Computed values

rutile vanadium dioxide(100) surface, 9.2 Å thick layer by PBEsol → magnetic moment per atom 0.33 μB per atom
PdCo2(110) surface in I4/mmm, #139, 3.7 Å thick layer by PBEsol → magnetic moment per atom 1.41 μB per atom
FeCo, thin film exposing the (110) face, approx. thickness 10 Å, Pt instead of the outermost Fe by PBE → magnetic moment per atom 1.74 μB per atom
L11 NiCu in R-3m, (11-20) surface, 7.4 Å film by PBEsol → magnetic moment per atom 0.19 μB per atom
B1 holmium nitride by PBE → magnetic moment per atom 2.02 μB per atom; vs measured: saturation moment per atom = 4.6 μB (0 K)
marcasite-type cobalt ditelluride(001) surface, 5.9 Å thick layer by PBE (remark: doubtful) → magnetic moment per atom 0.14 μB per atom
L12 Pt3Mn(111) surface in Pm-3m, #221, 11.2 Å thick layer by revPBE → magnetic moment per atom 1.11 μB per atom
Ge2MnTe4 in R3m by LDA → magnetic moment per atom 0.46 μB per atom
Ni in Fm-3m, (111) surface, 4.0 Å film by PBEsol → magnetic moment per atom 0.70 μB per atom
Bh PtCo(11-20) surface, 8.0 Å thick layer by PBE → magnetic moment per atom 1.17 μB per atom
NbVO4(100) surface in I-4m2, #119, 3.9 Å thick layer by PBEsol → magnetic moment per atom 0.28 μB per atom
FeMnSSe in Pmm2, #25 by HSEsol → magnetic moment per atom 1.74 μB per atom
Ni2Co2Fe, thin film exposing the (100) face, slab thickness of about 11 Å, indexed in the ordered cell, Co atoms nearest the surface replaced with Mn by PBEsol → magnetic moment per atom 1.74 μB per atom
VTa2NbO8 in Cmm2 by WC → magnetic moment per atom 0.26 μB per atom
AlFe2B2(100) surface in Cmmm, #65, 7.2 Å thick layer by r2SCAN → magnetic moment per atom 0.68 μB per atom
Mn2YGeC in Cmcm, #63 by r2SCAN → magnetic moment per atom 0.71 μB per atom
vanadium diselenide (VSe2) in P-3m1, #164, 2D form, 4-layer-thick film by r2SCAN → magnetic moment per atom 0.34 μB per atom
Zr2TaRuO8 in Imm2 by SCAN → magnetic moment per atom 0.08 μB per atom
Fe2SeTe(11-20) surface in P-6m2, #187, 7.8 Å thick layer by PBEsol → magnetic moment per atom 0.75 μB per atom
vanadyl molybdate (VMoO5) in P4/n, #85, 2D form, 2-layer-thick film by r2SCAN+rVV10 → magnetic moment per atom 0.14 μB per atom
iron palladium (FePd) in R-3m, #166 by PBE → magnetic moment per atom 1.59 μB per atom; vs measured: Fe0.5Pd0.5 (alloy, Fm-3m): saturation moment per atom = 1.586 μB
bcc iron(110) surface in Im-3m, #229, 5.9 Å thick layer by PBE → magnetic moment per atom 2.59 μB per atom
MnCrTe2(11-20) surface in P-3m1, #164, 6.3 Å thick layer by PBE → magnetic moment per atom 1.91 μB per atom
Al4Ni2CoPt in P4mm, #99 by PBE → magnetic moment per atom 0.06 μB per atom